DFT results

Fe3Si2 (C2/m, No. 12)
functional: DFT-r2SCAN
volume: 10.4 Å³ per atom

ICl (P21/c, No. 14)
functional: HSEsol
volume: 36.7 Å³ per atom
expt.: volume 35.72 Å³/atom (diffraction)

WRu (P4/mmm)
functional: DFT-r2SCAN
density: 15.80 g/cm³
cohesive energy: 6.83 eV/atom

InScTe2 (P-3m1, No. 164)
functional: r²SCAN+rVV10
volume: 30.7 Å³ per atom

Sn3Ir2CoY3 (P-62m, No. 189)
functional: DFT-r2SCAN
formation energy: -0.76 eV per atom

VCr2O6 (P21/c, No. 14)
functional: r²SCAN+U
calculated band gap: 0.00 eV

ZnY2Sb4 (I-4m2, No. 119), ISPIN = 1
functional: DFT-r2SCAN
density: 6.51 g/cm³
cohesive energy: 3.60 eV/atom
states at Fermi level: 0.27 per eV per atom

TlYO2 (P63/mmc)
functional: DFT-PBE
formation energy: -2.35 eV per atom

Cs2Te (Fm-3m, No. 225)
functional: DFT-r2SCAN
net magnetic moment: 0.00 μB per atom

CsICl2 (R-3m, No. 166)
functional: DFT-r2SCAN
volume: 36.3 Å³ per atom
expt.: volume 35.27 Å³/atom (diffraction)

CaNaC2N (Cm, No. 8)
functional: DFT-r2SCAN
volume: 13.6 Å³ per atom

Li3Pd4In4 (Pm)
functional: r²SCAN+rVV10
net magnetic moment: 0.00 μB per atom

GdBrCl (R3m, No. 160)
functional: HSE06+D3
calculated band gap: 1.10 eV

Y3C2Cl (P-3m1, No. 164)
functional: DFT-r2SCAN
density: 4.79 g/cm³
cohesive energy: 5.91 eV/atom

ZrAg2BaSe4 (I222, No. 23)
functional: DFT-r2SCAN
calculated band gap: 0.98 eV

Ho3Na2F11 (P1, No. 1)
functional: DFT-HSE06
remark: 4f levels left out
calculated least direct gap: 9.15 eV

MoAlO4 (C2/m, No. 12)
functional: DFT-HSE06
calculated least direct gap: 2.24 eV

CrClF2 (P42/mnm, No. 136)
functional: a study of an altermagnet's splitting in HSE06 (with r²SCAN+U's k-mesh correction)
mean altermagnetic splitting in HSE06: 0.200 eV

calcite LuBO3
functional: PBE0
calculated band gap: 7.65 eV

FeMnCs2Cl6 (P-3m1, No. 164)
functional: r²SCAN+rVV10
density: 3.65 g/cm³
energy above competing phases: -7 meV/atom
cohesive energy: 3.66 eV/atom

CoLiSb (F-43m, No. 216), ISPIN = 1
functional: DFT-r2SCAN
formation energy: -0.04 eV per atom

SrYNI2 (C2/m)
functional: DFT-HSE06
calculated least direct gap: 3.37 eV

TlLi3F6 (R3, No. 146)
functional: DFT-r2SCAN
formation energy: -2.69 eV per atom

Cu7Ag2O8 (C2/m, No. 12)
functional: DFT-r2SCAN
remark: the magnetic order is undecided
net magnetic moment: 0.00 μB per atom